Simulation summary

MnVSi2 (P21), -1.2% uniaxial strain along [010] by PBEsol => lattice constant a 4.591 Å, lattice constant b 4.533 Å, lattice parameter c 4.594 Å, ρ 5.631 g/cc, mean nearest-neighbor separation 2.309 Å, shortest Si–neighbor distance in the first coordination shell 2.240 Å
orthorhombic ordered Al0.5Ga0.5BN2 (Amm2, No. 38), [001] axis strained uniaxially by +1% by PBEsol => lattice constant a 2.797 Å, lattice constant b 5.588 Å, lattice parameter c 8.436 Å, ρ 4.391 g/cc, mean nearest-neighbor separation 1.695 Å, shortest Al–neighbor distance in the first coordination shell 1.856 Å
monoclinic IrMn3Mo3Pt (Pm, No. 6) by LDA => lattice constant a 5.337 Å, lattice constant b 4.212 Å, lattice parameter c 5.356 Å, ρ 13.28 g/cc, mean nearest-neighbor separation 2.525 Å, cell angle beta (conventional cell) 119.3 degrees
triclinic As3O14PSi2 (P1, No. 1), (001)-plane biaxial strain: -2% by PBEsol => lattice constant a 4.404 Å, lattice constant b 6.362 Å, lattice parameter c 7.490 Å, ρ 4.384 g/cc, mean nearest-neighbor separation 1.653 Å, shortest Si–neighbor distance in the first coordination shell 1.748 Å
HfZrTi2Nb2N6 (P3m1), -1.2% biaxial strain in the (0001) plane by PBEsol => lattice constant a 3.053 Å, lattice parameter c 30.69 Å, ρ 8.520 g/cc, mean nearest-neighbor separation 2.157 Å, shortest Ti–neighbor distance in the first coordination shell 2.098 Å, distance from Ti to its farthest first-shell neighbor 2.158 Å
MgEuGa (Pnma) by PBE+U => lattice constant a 7.906 Å, lattice constant b 4.743 Å, lattice parameter c 8.523 Å
InSc3N4 (Pmm2), +1% biaxial strain in the (001) plane by r2SCAN => lattice constant a 3.764 Å, lattice constant b 4.598 Å, lattice parameter c 6.394 Å, ρ 4.588 g/cc, mean nearest-neighbor separation 2.137 Å, shortest Sc–neighbor distance in the first coordination shell 2.093 Å
orthorhombic CoK2Se2 (Ibam, No. 72), spin polarisation off by PBEsol => lattice constant a 6.837 Å, lattice constant b 12.90 Å, lattice parameter c 6.047 Å, ρ 3.676 g/cc, mean nearest-neighbor separation 2.693 Å
cubic Fe2MnSi (Fm-3m, No. 225), [111] axis strained uniaxially by -1.2% by PBEsol => lattice constant a 5.508 Å, ρ 7.741 g/cc, mean nearest-neighbor separation 2.360 Å, shortest Mn–neighbor distance in the first coordination shell 2.365 Å, distance from Mn to its farthest first-shell neighbor 2.392 Å, strain averaged over the two transverse directions 0.261 % [experiment: unstrained Fe2MnSi (Fm-3m): a = 5.669 Å (X-ray diffraction)]
orthorhombic CoMnNiPt (Imma, No. 74) by PBEsol => lattice constant a 5.215 Å, lattice constant b 7.262 Å, ρ 12.57 g/cc, distance from Pt to its farthest first-shell neighbor 2.608 Å
trigonal N2TaV (P3m1, No. 156) by r2SCAN => lattice constant a 3.533 Å, lattice parameter c 12.64 Å, ρ 9.474 g/cc, mean nearest-neighbor separation 2.013 Å
trigonal Co2NiSi6 (P-3m1, No. 164) by LDA => lattice constant a 3.753 Å, lattice parameter c 9.154 Å, ρ 5.132 g/cc, mean nearest-neighbor separation 2.272 Å
monoclinic AgCrP2Se6 (C2, No. 5) by rev-vdW-DF2 => lattice constant a 6.332 Å, lattice constant b 10.97 Å, lattice parameter c 6.970 Å, ρ 4.981 g/cc, mean nearest-neighbor separation 2.327 Å, cell angle beta (conventional cell) 106.7 degrees
ordered MoSe1.75S0.25, two-dimensional crystal by PBEsol => lattice constant a 6.503 Å, mean nearest-neighbor separation 2.473 Å, vertical height h between the lowest and highest atoms 3.374 Å, shortest Mo–neighbor distance in the first coordination shell 2.390 Å, distance from Mo to its farthest first-shell neighbor 2.521 Å
NaBiZr2O6 (P4mm) by PBE => lattice constant a 5.857 Å, lattice parameter c 4.293 Å, ρ 5.756 g/cc, mean nearest-neighbor separation 2.115 Å
Ti2Fe4SnC (R-3m) by PBEsol => lattice constant a 4.062 Å, lattice parameter c 19.34 Å, ρ 8.106 g/cc, mean nearest-neighbor separation 2.194 Å
Au8S (F-43m), at 6 GPa by r2SCAN => lattice constant a 8.784 Å, ρ 15.76 g/cc, mean nearest-neighbor separation 2.582 Å, shortest Au–neighbor distance in the first coordination shell 2.190 Å, distance from Au to its farthest first-shell neighbor 3.141 Å, relative change in volume ΔV/V0 -4.934 %
ZrTi4V2N7 (R3m), +2% biaxial strain in the (0001) plane by PBE => lattice constant a 3.074 Å, lattice parameter c 50.90 Å, ρ 5.773 g/cc, mean nearest-neighbor separation 2.135 Å, shortest Ti–neighbor distance in the first coordination shell 2.130 Å, distance from Ti to its farthest first-shell neighbor 2.158 Å
vacancy-ordered double perovskite Cs2I6Te by PBEsol => lattice constant a 11.61 Å, ρ 4.903 g/cc, mean nearest-neighbor separation 3.193 Å, shortest Te–neighbor distance in the first coordination shell 2.933 Å, distance from Te to its farthest first-shell neighbor 2.933 Å [experiment: a = 11.691 Å (single crystal, 293 K, single-crystal X-ray diffraction), density = 4.7 g/cm³ (cubic)]
rhombohedral GeS (R3m, No. 160), (0001)-plane biaxial strain: -3% by PBEsol => lattice constant a 3.646 Å, ρ 4.673 g/cc, mean nearest-neighbor separation 2.520 Å, shortest S–neighbor distance in the first coordination shell 2.520 Å [experiment: unstrained GeS (amorphous): density = 3.31 g/cm³ (freshly precipitated powder)]
tetragonal ordered Zr0.5Ti0.5O2 (P-4m2, No. 115), 2.5 GPa by PBEsol => lattice constant a 3.472 Å, lattice parameter c 5.109 Å, ρ 5.477 g/cc, mean nearest-neighbor separation 1.984 Å, shortest O–neighbor distance in the first coordination shell 1.955 Å, distance from O to its farthest first-shell neighbor 2.014 Å [experiment: Zr0.5Ti0.5O2 (orthorhombic, Pbcn) at ambient pressure: density = 5.15 g/cm³ (theoretical density from unit cell)]
ordered W0.5Mo0.5SeTe, two-dimensional crystal by PBE => lattice constant a 3.436 Å, lattice constant b 5.929 Å, mean nearest-neighbor separation 2.609 Å, vertical height h between the lowest and highest atoms 3.776 Å
α-GeTe by PBEsol => lattice constant a 4.163 Å, lattice parameter c 10.48 Å, ρ 6.339 g/cc, mean nearest-neighbor separation 2.829 Å, shortest Te–neighbor distance in the first coordination shell 2.829 Å, distance from Te to its farthest first-shell neighbor 3.128 Å [experiment: a = 4.163 Å (powder X-ray diffraction), density = 6.17 g/cm³ (single crystal, 298 K)]
Fe (I4/mmm) by PBE => lattice constant a 2.419 Å, lattice parameter c 3.680 Å, ρ 8.614 g/cc, mean nearest-neighbor separation 2.419 Å, shortest Fe–neighbor distance in the first coordination shell 2.419 Å, distance from Fe to its farthest first-shell neighbor 2.512 Å [experiment: Fe (Im-3m): density = 7800 kg/m³ (purified)]
triclinic ordered In1.25Ga0.75O3 (P1, No. 1), (001)-plane biaxial strain: +1% by PBE => lattice constant a 5.426 Å, lattice constant b 5.541 Å, lattice parameter c 7.777 Å, ρ 6.927 g/cc, mean nearest-neighbor separation 2.048 Å, shortest In–neighbor distance in the first coordination shell 2.149 Å
VOs3B4 (Cmcm) by PBE => lattice constant a 2.868 Å, lattice constant b 11.71 Å, lattice parameter c 9.910 Å
monoclinic ordered LiGa0.5Al0.5O2 (Pc, No. 7), (001)-plane biaxial strain: +3% by PBEsol => lattice constant a 5.103 Å, lattice constant b 6.520 Å, lattice parameter c 5.228 Å, ρ 3.333 g/cc, mean nearest-neighbor separation 1.857 Å, shortest O–neighbor distance in the first coordination shell 1.776 Å
orthorhombic OP2Si2 (Cmc21, No. 36), (001)-plane biaxial strain: +2% by PBE => lattice constant a 10.31 Å, lattice constant b 6.495 Å, lattice parameter c 5.893 Å, ρ 2.258 g/cc, mean nearest-neighbor separation 1.914 Å, shortest O–neighbor distance in the first coordination shell 1.688 Å
trigonal Bi2GeSb2Se7 (P3m1, No. 156), (0001)-plane biaxial strain: -0.5% by rVV10 => lattice constant a 4.139 Å, lattice parameter c 22.66 Å, ρ 6.358 g/cc, mean nearest-neighbor separation 2.890 Å, shortest Sb–neighbor distance in the first coordination shell 2.850 Å, distance from Sb to its farthest first-shell neighbor 3.070 Å
Co10Pd5Ni (Pm), +1% uniaxial strain along [001] by PBEsol => lattice constant a 4.430 Å, lattice constant b 5.179 Å, lattice parameter c 8.327 Å, ρ 10.26 g/cc, mean nearest-neighbor separation 2.455 Å, shortest Pd–neighbor distance in the first coordination shell 2.522 Å
trigonal MoReS2Se2 (P3m1, No. 156) by PBE+D3(BJ) => lattice constant a 3.184 Å, lattice parameter c 12.39 Å, ρ 7.697 g/cc, mean nearest-neighbor separation 2.438 Å
trigonal AlGaInSb3 (P3m1, No. 156), [1-100] axis strained uniaxially by +2.25% by PBEsol => lattice constant a 4.493 Å, lattice parameter c 10.82 Å, ρ 5.139 g/cc, mean nearest-neighbor separation 2.685 Å, shortest Sb–neighbor distance in the first coordination shell 2.659 Å, distance from Sb to its farthest first-shell neighbor 2.812 Å